We ran the Boltzmann equation for a metal (on r2SCAN's electron-phonon coupling, with PBEsol's spin-orbit correction) on HfRhRuSc (No. 216) (spin-orbit: if heavy) and found that its phonon-limited electrical resistivity at 300 K is 8.42 μΩ cm, its phonon-limited resistivity at 300 K along the most conductive direction (r2SCAN, with any spin-orbit correction) is 8.42 μΩ cm, its maximum-to-minimum directional resistivity ratio from r2SCAN with any spin-orbit coupling correction is 1.00, its conduction-electron mean free path at 300 K calculated with r2SCAN plus any correction for spin-orbit interaction is 33.2 nm, its Drude relaxation time at 300 K (r2SCAN, with any spin-orbit correction) is 44.6 fs and its line resistivity at 8 nm linewidth and 300 K (square cross-section, r2SCAN with any spin-orbit coupling correction) is 42.7 μΩ cm.
When Ho2S3 (No. 62) is calculated with HSE06+D3, the crystal density is 7.02 g/cm^3 and the energy above the convex hull of competing phases is -63 meV per atom. Experiment gives Ho2S3 (δ, P21/m) a density of 6.06 g/cm³.
When beta-GaHO2 is calculated with derived from AMSET without the carriers' screening of phonons (r2SCAN's bands fitted to HSE06's, with spin-orbit coupling), and from the phonons' Boltzmann equation (r2SCAN), the n-type zT_max at 600 K with κ_lat extrapolated from 300 K is 0.0167.
When tetragonal MoO4Sr is calculated with DD-RSH-CAM with spin-orbit coupling, the calculated difference between the lowest direct and fundamental band gaps (E_dir − E_g) in DD-RSH-CAM is 0.00 eV.
We ran r2SCAN+rVV10 on PdPtTe3 (No. 166) and found that its shear modulus μ is 34 GPa and its elastic modulus (E) is 87 GPa.
We ran r2SCAN+U on FeP3O9 (Cc) and found that its volume is 12.3 Å3/atom. As measured, it has a volume of 12.08 Å³/atom (diffraction).
We ran r2SCAN on Pt5Ge (C2/m) and found that its crystal density is 18.85 g/cm^3, its energy above the convex hull of competing phases is 81 meV per atom, its crystal binding energy relative to isolated atoms is 5.51 eV/atom and its N(E_F) is 0.70 per eV per atom.
We ran r2SCAN on As4Si2Sr3 (No. 15) and found that its enthalpy of formation is -1.00 eV/atom.
When the (001) surface of BiTeSe3 (P21/m) is calculated with r2SCAN+rVV10 (remark: perhaps lowered by a distortion), the surface energy γ is 0.19 J m⁻².
We ran r2SCAN on a (201)-oriented AgTe2 surface (No. 205) and found that its surface energy γ is 0.26 J m⁻².
When TiSiO4 (I41/amd) is calculated with HSE06, the calculated minimum direct band gap is 4.52 eV, the crystal density is 4.04 g/cm^3 and the energy above the convex hull of competing phases is 162 meV per atom.
We ran r2SCAN on Pd3Se8 (No. 148) and found that its enthalpy of formation is -0.23 eV/atom.
When BiSb7Te12 (No. 12) is calculated with Meep, on r2SCAN+rVV10 with the gap of HSE06, the wire-grid polarisation extinction ratio for 193 nm light is 10.4 dB and the wire-grid polarizer transmittance at 193 nm is 23 %.
We ran r2SCAN+U on O18V13Zn (No. 1) and found that its shear modulus μ is 79 GPa and its elastic modulus (E) is 199 GPa.
When Ge3Hf5 (No. 193) is calculated with r2SCAN, the crystal density is 12.20 g/cm^3, the energy above the convex hull of competing phases is 7 meV per atom, the crystal binding energy relative to isolated atoms is 6.22 eV/atom and the N(E_F) is 0.37 per eV per atom.
We ran r2SCAN on Ni3(BO3)2 (Pnnm) and found that its maximum local magnetic moment is 1.66 Bohr magnetons, its spontaneous magnetization is 0.00 T and its lowest energy among non-FM spin configurations, referenced to FM is -9 meV per magnetic atom.
When Fe4Pt5 (No. 139) is calculated with r2SCAN (remark: the magnetic order is undecided), the maximum local magnetic moment is 3.34 Bohr magnetons, the spontaneous magnetization is 1.36 T and the Fermi-level spin polarization magnitude is 52 %.
When GaTe2Y (No. 11) is calculated with r2SCAN+rVV10, the net spin moment is 0.00 μ_B/atom.
When BBaCuLaO5 (No. 100) is calculated with r2SCAN, the shear modulus μ is 60 GPa and the elastic modulus (E) is 154 GPa.
We ran r2SCAN on Cu5LaPd7 (No. 44) and found that its bulk modulus B_0 is 151 GPa.
We ran r2SCAN+U on Mg3WO6 (R-3) and found that its net spin moment is 0.00 μ_B/atom.
When LiCo8O16 (P-1) is calculated with r2SCAN+U+rVV10, the volume is 9.9 Å3/atom.
We ran Slack's formula on r2SCAN's elastic constants on Ag2B2S3Se (No. 5) and found that its lattice thermal conductivity at 300 K from the Slack model is 1.69 W/m-K.
We ran r2SCAN+rVV10 on the (001) surface of Sc3AsTe (P21/m) and found that its surface energy γ is 1.01 J m⁻².
We ran r2SCAN+rVV10 on InScTe3 (No. 62) and found that its bulk modulus B_0 is 22 GPa.
When AsGd4Se3 (No. 139) is calculated with r2SCAN, the crystal density is 7.84 g/cm^3, the energy above the convex hull of competing phases is 1 meV per atom, the crystal binding energy relative to isolated atoms is 5.32 eV/atom and the N(E_F) is 0.47 per eV per atom.
We ran r2SCAN on a (10-10)-oriented SSbSc2 surface (No. 194) and found that its surface energy γ is 0.77 J m⁻².
When the (211) surface of TaNb (Pm-3m) is calculated with r2SCAN, the surface energy γ is 2.69 J m⁻².
When C4CoSc3 (No. 71) is calculated with r2SCAN+rVV10, the enthalpy of formation is -0.56 eV/atom.
When Ac2MnO5 (No. 62) (temperature: 300) is calculated with Boltzmann equation in the hybrid HSE06, the mean relative phonon linewidth at 300 K (BTE, HSE06) is 4.02 % and the proportion of lattice thermal conductivity due to interband phonon tunnelling at 300 K (Boltzmann transport, HSE06) is 29.66 %.
We ran r2SCANh on Mg4SSe2Te (No. 31) and found that its net spin moment is 0.00 μ_B/atom.
We ran r2SCAN+U on Cr2SnTeO8 (Cmmm) and found that its net spin moment is 0.00 μ_B/atom.